Computed values

* Pt2Au2S3 in I41/amd: r2SCAN+rVV10 volume 20.8 A^3/atom
* NaAgC2 (sodium silver carbide) in P4/mmm: DFT (r2SCAN) volume 18.5 A^3/atom
* Sr2Ca2Fe4O11 (strontium calcium iron oxide) in C2: r2SCAN+U volume 11.9 A^3/atom
* TlCuMnO2 (thallium copper manganese oxide) in Ima2: DFT (r2SCAN) volume 15.5 A^3/atom
* Rb3Fe4Cl12 (rubidium iron chloride) in R-3: r2SCAN+U volume 25.5 A^3/atom
* Pb2Cl3F in Fdd2: hybrid DFT (HSE06) volume 27.9 A^3/atom
* Na4 O7 P2 in P1: DFT (r2SCAN) volume 13.1 A^3/atom; vs experimental value: Na4 O7 P2 (P212121): volume = 13.09 Å³/atom (diffraction)
* O5 Se1 Zr3 in Pmmn: r2SCAN+rVV10 volume 13.0 A^3/atom
* LiLaO2 (lithium lanthanum oxide) in P3m1: r2SCAN+rVV10 volume 15.5 A^3/atom
* intermetallic Cs3TlSn4 in Ama2: DFT-PBE volume 50.1 A^3/atom
* CoWI5 (cobalt tungsten iodide) in C2/m: r2SCAN+U+rVV10 volume 37.9 A^3/atom
* Fe2Mo3N6 (iron molybdenum nitride) in P6322: DFT (r2SCAN) volume 10.2 A^3/atom
* CaPtGe in Pnma: DFT-PBE volume 20.1 A^3/atom; vs experimental value: volume = 19.59 Å³/atom (diffraction)
* Zr3MnN (zirconium manganese nitride) in Cmcm: r2SCAN+rVV10 volume 17.1 A^3/atom
* K2MoCl6 (potassium molybdenum chloride) in I4/mmm: r2SCAN+U volume 27.1 A^3/atom; vs experimental value: K2MoCl6 (Fm-3m): volume = 26.55 Å³/atom (diffraction)
* BeHfF6 (beryllium hafnium fluoride) in Fm-3m: DFT (r2SCAN) volume 13.1 A^3/atom
* double perovskite Sr2NiUO6: r2SCAN+U volume 13.6 A^3/atom
* intermetallic Li2Au3Tl2 in P6/mmm: DFT (r2SCAN) volume 21.3 A^3/atom
* Zr2CrH6 (zirconium chromium hydride) in I4/mmm, ISPIN = 1: DFT (r2SCAN) volume 7.9 A^3/atom
* Mn3Si2 in I4/mmm: DFT (r2SCAN) volume 14.1 A^3/atom
* NaAgMnI4 (sodium silver manganese iodide) in I-4: r2SCAN+rVV10 volume 38.1 A^3/atom
* Na3FeF6 in R-3: r2SCAN+U volume 12.8 A^3/atom; vs experimental value: Na3FeF6 (P21): volume = 12.60 Å³/atom (diffraction)
* Cd(OH)Cl·H2O in Cm: r2SCAN+rVV10 volume 11.9 A^3/atom
* U4NbN5 in I4/m: DFT (r2SCAN) volume 13.7 A^3/atom
* Br1 Ga1 O3 Pb2 in P3: r2SCAN+rVV10 volume 22.1 A^3/atom
* GaSe (gallium selenide) in C2/m: HSE06+D3 volume 23.6 A^3/atom; vs experimental value: GaSe (P63/mmc): volume = 24.13 Å³/atom (diffraction)
* Cu2TeS3 in Cm: r2SCAN+rVV10 volume 19.4 A^3/atom
* Be3ZrS4 (beryllium zirconium sulfide) in P3m1: DFT (r2SCAN) volume 15.4 A^3/atom
* PbZnB2O5 in C2: DFT (r2SCAN) volume 12.3 A^3/atom
* Si8C5N4 in P31m: DFT-PBE volume 10.6 A^3/atom
* RbMoO2 in R-3m: r2SCAN+U volume 14.8 A^3/atom
* CaCo2B2 (calcium cobalt boride) in Pnma: DFT (r2SCAN) volume 12.4 A^3/atom